When CaSiTeO6 [P-6c2] (+1.5% uniaxial strain along [0001]) is calculated with revM06, the calculated E_g^dir is 7.723 eV.
We ran PBEsol on Cs2PbBrI3 [Immm] and found that its calculated E_g^dir is 1.768 eV.
We ran HSE06 on In4SnO8 [C2/m, no. 12] ([001] axis strained uniaxially by -1.6%) and found that its calculated E_g^dir is 2.761 eV.
We ran PBE0-1/3 on Al2PSb [R3m, no. 160] (at a pressure of 2 GPa) and found that its calculated E_g^dir is 2.481 eV.
When TiSn2C3 [P63mc, no. 186] is calculated with TASK, the calculated E_g^dir is 2.408 eV.
We ran HISS on ilmenite-type SnTiO3 and found that its calculated E_g^dir is 3.159 eV.
We ran M08-SO on CaAg2S2 [P-3m1, no. 164] and found that its calculated E_g^dir is 3.845 eV.
We ran revPBE0 on Ge2N2O [Cmc21, no. 36] ([010] axis strained uniaxially by +2%) and found that its calculated E_g^dir is 5.296 eV.
We ran HSE06 on Al2GeSe [I-42d, no. 122] (cell parameters taken from Al2GeS) and found that its calculated E_g^dir is 1.882 eV.
When SrSeS [Cmcm] is calculated with HSEsol, the calculated E_g^dir is 1.848 eV.
We ran rMGGAC on HgHfCl6 [R-3] and found that its calculated E_g^dir is 3.170 eV.
When Sn7S2SeTe4 [R3m, no. 160] is calculated with HSE06, the calculated E_g^dir is 0.391 eV.
We ran evGW@r²SCAN on WMo3Te8 [Imm2, no. 44] ((010)-plane biaxial strain: -1.5%) and found that its calculated E_g^dir is 1.228 eV.
When Be3CdZn2Te6 [P3m1, no. 156] is calculated with PBE0, the calculated E_g^dir is 2.945 eV.
When antimony selenobromide [P63mc, no. 186] is calculated with r²SCANh, the calculated E_g^dir is 1.457 eV.
When Ga3Al2AsN2P2 [Cm, no. 8] is calculated with HISS+SOC, the calculated E_g^dir is 0.651 eV.
We ran HSE06+D3(BJ) on BiP5 [Cm, no. 8] and found that its calculated E_g^dir is 0.876 eV.
We ran rVV10 on diindium pentatelluride [C2/m, no. 12] ([010] axis strained uniaxially by +1.5%) and found that its calculated E_g^dir is 0.699 eV.
We ran HSE06 on CsNCO [R3m, no. 160] and found that its calculated E_g^dir is 5.774 eV.
We ran MGGAC on MoBr6 [R-3] (at 2 GPa) and found that its calculated E_g^dir is 0.359 eV.
When BeAu2SnS4 [I-4, no. 82] is calculated with B1WC, the calculated E_g^dir is 0.907 eV.
Measurements on GaAl2N3 (alloy, P63mc) find a band gap of 4.87 eV (film, optical transmittance and reflectance). We ran MS2 on GaAl2N3 [P-3m1] and found that its calculated E_g^dir is 4.470 eV.
We ran HISS on LiGaSSe [I212121, no. 24] and found that its calculated E_g^dir is 4.269 eV and its directionally averaged hole effective mass (harmonic mean) is 0.562 m₀.
We ran M05-2X on BaGa2SiN4 [I-42m, no. 121] and found that its calculated E_g^dir is 4.727 eV.